BEEF-vdW predicts that the CuMg2(010) surface in Fddd (8.9 Å film) has a density of states within about 0.2 eV of the Fermi level of 0.406 states/eV per atom.
DFT-r2SCAN gives a Ge-for-Al substitution (site 5 of 5) in Al5GaIn2As8 in Pm (1 in 10) a substitution energy of 1.99 eV.
MS0 gives Sb2As2Te3 in Pm (remark: doubtful: it includes the strain energy of another functional's geometry) an energy of mixing from Sb4Te3 and As4Te3 in the R-3m structure of 8.248 meV/atom.
PET-OMat-S (machine-learned potential) gives a neutral missing B atom (site 2 of 2) in BaBS3 in P1 (30-atom cell, from the pure elements) a defect formation energy of 2.53 eV.
PBEsol+DMFT gives a neutral missing Mn atom in RuMnCrSb in F-43m (32-atom cell) a largest lasting moment of a d shell in the paramagnet of 3.743 μB and a largest instantaneous moment of a d shell of 3.867 μB.
PET-OMat-S (machine-learned potential) gives a neutral missing vanadium atom (14-fold site) in V6Ge2P in P31m (27-atom cell, from the pure elements) a defect formation energy of 1.65 eV.
r²SCAN+SOC gives the (110) surface of HfTa3Si2 in Fmm2 (6.6 Å film) a work function of 3.92 eV.
TM gives a Ti-for-Co substitution in Co3Si in P6_3/mmc (1 in 18) a density of states within about 0.4 eV of the Fermi level of 1.093 states/eV per atom.
DFT-HSE06 gives Zn5Cd2S5Se2 in R3m (remark: doubtful: it includes the strain energy of another functional's geometry) an energy of formation of -0.87 eV per atom.
DFT-HSE06 gives the CrMo4Ta3(110) surface in P4/mmm (11.1 Å film) (remark: doubtful: it includes the strain energy of another functional's geometry) a surface energy of 3.01 J/m².
DFT-HSE06 predicts that a Bi-for-Te substitution (site 1 of 4) in MoTiTe4 in P-3m1 (1 in 24) has a density of states within about 0.4 eV of the Fermi level of 0.213 states/eV per atom.
DFT-PBEsol gives a neutral missing Nb atom (site 1 of 3) in Nb7Ta in I4/mmm (32-atom cell) a density of states within about 0.4 eV of the Fermi level of 1.351 states/eV per atom.
PBEsol+DMFT gives Hf3Zr3CoAlIn in P-6 a largest lasting moment of a d shell in the paramagnet of 0.091 μB, a largest instantaneous moment of a d shell of 1.446 μB and a mass enhancement of the quasiparticles of 1.024.
DFT-PBEsol gives MgZnGa2Al2O8 in Imm2 a transverse speed of sound in a polycrystal of 4.298 km/s and an elastic Debye temperature of 663.7 K.
rev-vdW-DF2 gives AuSb2F12 in P-1 a density of states within about 0.4 eV of the Fermi level of 0.182 states/eV per atom.
DFT (LDA) gives the Al4Cr2Zr(101) surface in I4/mmm (11.8 Å film) a work function of 4.69 eV.
mBEEF predicts that RhSrBaGe in R3m (remark: doubtful) has a mean Fermi velocity of 2.374 10⁵ m/s.
r²SCAN+D3(BJ)-ATM gives GaLa3O in C2/m an energy of formation of -1.46 eV per atom.
DFT-HSE06 gives SnHgK2Se4 in I-42m a volume of 29.6 Å³ per atom. In the lab, it shows a volume of 28.27 Å³/atom (diffraction).
SCAN+rVV10 predicts that the Al2PAs(11-20) surface in R-3m (5.4 Å film) has a density of states within about 0.2 eV of the Fermi level of 0.266 states/eV per atom.
DFT-r2SCAN gives GaCuZrSe3 in Cmcm (remark: doubtful) a mean electron mass of 0.54 electron masses.
HISS predicts that a 2D sheet of Sn4HfSSe9 has a theoretical widest gap near the Fermi level of 1.287 eV and a theoretical gap between filled and empty levels of 1.287 eV.
DFT-PBEsol predicts that MnTa5 in Cmmm has a volume of 16.4 Å³ per atom.
DFT-PBEsol predicts that Pt substituting for Ni (site 1 of 2) in TiNi3 in C2/m (1 in 27) (remark: doubtful: the average over energy may be far from the value at the Fermi level itself, and can even change the other way) has a density of states within about 0.4 eV of the Fermi level of 0.359 states/eV per atom.
DFT (LDA) gives Sn3Zr5Si in P6_3/mcm a density of states within about 0.4 eV of the Fermi level of 0.605 states/eV per atom.
DFT (LDA) predicts that Zn2CaRb2Se4 in C2/m has a mean electron mass of 0.18 electron masses.
HISS gives a Tl-for-Al substitution (13-fold site) in Al3Ni2Mn in P4/mmm (1 in 12) a density of states within about 0.4 eV of the Fermi level of 0.247 states/eV per atom, a spin polarisation near the Fermi level of -0.84 %, a net spin moment of the cell of 15.95 μB and a largest spin moment on one atom of 4.338 μB.
r²SCAN+D3(BJ)-ATM predicts that the Pd2Pt8Rh(001) surface in C2/m (11.9 Å film) has a surface energy of 2.26 J/m².
DFT-r2SCAN gives V substituting for Nb (8-fold site) in Nb3Ru4In in R-3m (1 in 12) a lattice constant a of 4.467 Å, a lattice constant c of 21.95 Å, a mean distance from the doped site to its 8 nearest neighbours of 2.721 Å and a change in volume per atom of -0.518 %.
r²SCAN-L predicts that a neutral Si antisite on the W site in WNbSiC3 in P3m1 (24-atom cell) has a density of states within about 0.4 eV of the Fermi level of 0.352 states/eV per atom.
DFT-HSE06 predicts that F substituting for O in Ba2LaIrO6 in R-3 (1 in 18) has a substitution energy of -1.76 eV.
DFT-r2SCAN predicts that the IrSiTe(001) surface in P2_1/c (11.6 Å film) has a work function of 4.66 eV.